DFT results

Formula	Space group	System	Method	Atomic volume [A^3/atom]	observed
Zn3Se2S	Imm2	-	Stillinger-Weber (force field)	21.9	-
L10 CuAu	P4/mmm	-	r2SCAN	14.6	volume = 14.39 Å³/atom (diffraction)
PbBiSbTe4	I-4m2	4 GPa	PET-OMat-S (machine-learned potential)	33.3	-
Mo4S3Se5	Pm	+1% strain applied along the [100] axis	PET-OMAD-S+D3(BJ) (machine-learned potential)	18.0	-
Ba2MgB6O12	R-3	-	PBE	12.0	volume = 11.57 Å³/atom (293 K, diffraction)
Ge2Sb2Se2Te3	Cm	+1.5% (100) biaxial strain	PBEsol	28.7	-
Ga2NP	Pm	-	MACE-MPA-0+D3(BJ) (machine-learned potential)	15.4	-
Hf3WCN3	P4mm	-	r2SCAN	11.4	-